With MACE-MPA-0 (machine-learned potential), we obtain for Sr2CN2Cl2 (space group C2/m) a cell volume per atom of 21.6 Å3/atom. Experiment gives it a volume of 20.98 Å³/atom (diffraction). With PBE+D3(BJ), we obtain for trigonal Te (space group P3121) a cell volume per atom of 32.7 Å3/atom. Measurements on it find a volume of 33.99 Å³/atom (diffraction). With GGA-PBE, we obtain for IrWO5 (space group Amm2) a cell volume per atom of 13.3 Å3/atom. With LDA, we obtain for In3GaPSbAs2 (space group Pm) a cell volume per atom of 26.6 Å3/atom. Calculations on CuAg3I4 (space group P-43m) with WC yield a cell volume per atom of 31.6 Å3/atom. With PBE+D3(BJ), we obtain for MoReS4 (space group Pmma) a cell volume per atom of 17.0 Å3/atom. With revPBE, we obtain for Cs3RbBr2I2 (space group I4mm) a cell volume per atom of 50.0 Å3/atom. With SevenNet-0 (machine-learned potential), we obtain for Zr2TaNb2N5 (space group Imm2) a cell volume per atom of 11.6 Å3/atom.